AgAuO (Cmme, No. 67) was studied in r2SCAN (remark: without LO-TO splitting), where its highest optical phonon frequency at Γ equals 591 1/cm.
Measurements on NiTe (P63/mmc) find a formation enthalpy of -8.52 kcal/mol, or -0.185 eV/atom (NiAs type, 298 K). NiAs-type nickel(II) telluride (P6_3/mmc, No. 194) was studied in rSCAN, where its formation energy from the elements equals -0.16 eV per atom.
Within LDA, WVS2Se2 (P3m1, No. 156) (at 1.5 GPa) is found to have a DOS within ~0.2 eV of E_F of 0.370 states/eV per atom, a spin polarisation near the Fermi level of -27.44 % and a maximum atom-resolved spin moment of 0.632 μB.
When Ti (hcp, P63/mmc) is measured, the Young's modulus is 110 GPa. When Ti (α (hcp), P63/mmc) is measured, the shear modulus is 42 GPa (polycrystal, 298 K). Within PBEsol, titanium (Ti) (Fm-3m, No. 225) is found to have a DOS within ~0.2 eV of E_F of 1.644 states/eV per atom, a mean Fermi velocity ⟨v_F⟩ of 3.561 10⁵ m/s, a Voigt–Reuss–Hill shear modulus of 37.47 GPa, a modulus of elasticity (Hill average) of 101.5 GPa, a C11 of 141.4 GPa and a C12 of 104.3 GPa.
hafnium indium carbide MAX phase (P6_3/mmc, No. 194) was studied in PET-MAD-S 1.6 (machine-learned potential), where its average volume per atom equals 17.5 Å³ per atom.
Sb2V2O7 (Imma, No. 74) was studied in PBE+U, where its lattice parameter along the a axis equals 7.159 Å, its b equals 10.22 Å and its c equals 7.396 Å.
Within PBE, Ba2PbHfO6 (P4/mmm, No. 123) is found to have an average volume per atom of 15.6 Å³ per atom.
Within PBEsol, NbSiC2 (R3m) (+1.5% uniaxial strain along [1-100]) is found to have a c of 16.51 Å, a mass per unit volume of 4.925 g/cm^3, a mean nearest-neighbour (NN) spacing of 1.958 Å, a min. Nb–1NN distance of 2.043 Å, a distance from niobium to the furthest atom in its first coordination sphere of 2.155 Å and a mean strain normal to the load axis of -0.356 %.
Al2PAs (Cm) was studied in r2SCAN, where its computed E_g (direct) equals 2.078 eV.
Nb3MoO8 (Cmmm, No. 65) (-3% biaxial strain in the (100) plane, other dimensions held) was studied in SevenNet-0 (machine-learned potential), where its strain energy E_s equals 39.01 meV/atom and its average in-plane normal stress (+ tensile, − compressive) equals -18.61 GPa.
As measured, unstrained AlOCl (Pmmn) has a volume of 16.71 Å³/atom (diffraction). aluminum oxide chloride (AlOCl) (Pmmn, No. 59) (+2% uniaxial strain along [100]) was studied in PBE+D3, where its average volume per atom equals 15.2 Å³ per atom.
InAl2As3 (P3m1) (+2.4% uniaxial strain along [0001]) was studied in PBE+D3(BJ), where its average volume per atom equals 25.1 Å³ per atom.
Within PBE, Cs2Ni2Cl3I3 (Cm, No. 8) (+1% uniaxial strain along [001], other dimensions held) is found to have a mean nearest-neighbour (NN) spacing of 2.780 Å, a min. I–1NN distance of 2.757 Å and a distance from iodine to the furthest atom in its first coordination sphere of 2.777 Å.
Pb2RuSnO6 (I4/m, No. 87) was studied in RPBE, where its DOS within ~0.2 eV of E_F equals 0.447 states/eV per atom, its spin polarisation near the Fermi level equals -94.93 % and its maximum atom-resolved spin moment equals 1.329 μB.
Ge2Si (I-4m2, No. 119) (+2% biaxial strain in the (001) plane) was studied in GFN1-xTB (tight binding) (remark: without LO-TO splitting), where its highest optical phonon frequency at Γ equals 312 1/cm.
SnSi6C7 (R3m, No. 160) (-0.75% uniaxial strain along [0001]) was studied in PBEsol, where its hole conductivity effective mass (directional harmonic mean) equals 0.619 m_e, its strain energy E_s equals 0.990 meV/atom and its σ_uniaxial (tensile > 0) equals -3.736 GPa.
Within LDA, MoCoSi4 (R-3m, No. 166) (remark: doubtful: it includes the strain energy of another functional's geometry) is found to have a formation energy from the elements of -0.33 eV per atom.
GaLuO3 (R3, No. 146) was studied in HSE06@PBE, where its computed E_g (direct) equals 5.157 eV.
Within PBE+D3(BJ), ordered GaTe0.5Se0.5 (R3m, No. 160) (remark: doubtful) is found to have a mass per unit volume of 5.269 g/cm^3 and a c of 24.33 Å.
Within r2SCAN, TaCu5 (P6_322, No. 182) is found to have a mass per unit volume of 10.87 g/cm^3, a mean nearest-neighbour (NN) spacing of 2.564 Å, a lattice parameter along the a axis of 4.512 Å, a c of 8.641 Å and an average nearest-neighbor distance at the 12-coordinate Ta site of 2.626 Å.
Within PBE, SrGeMoO6 (P312, No. 149) (-1.5% biaxial strain in the (11-20) plane) is found to have a m_e* of 0.81 m_e.
ordered MoS1.75Se0.25 (P3m1, No. 156) (at 1 GPa) was studied in PBE+D3(BJ), where its m_e* equals 0.61 m_e.
Sc2InB3N6 (Amm2, No. 38) was studied in PET-MAD-S 1.6 (machine-learned potential), where its formation energy from the elements equals -0.25 eV per atom.
Co3CdN (Pm-3m, No. 221) was studied in r2SCAN, where its DOS within ~0.2 eV of E_F equals 0.548 states/eV per atom, its spin polarisation near the Fermi level equals -53.18 % and its maximum atom-resolved spin moment equals 1.296 μB.